DFT results

Sr2CdTeO6 (P21/c) / HSE06 / calculated smallest valence-to-conduction band separation at the same k-point: 3.58 eV; vs lab value: band gap = 3.8 eV (powder, diffuse reflectance)
LiMg2Sn (Fm-3m) / r²SCAN / net magnetic moment μ: 0.0 Bohr magnetons per atom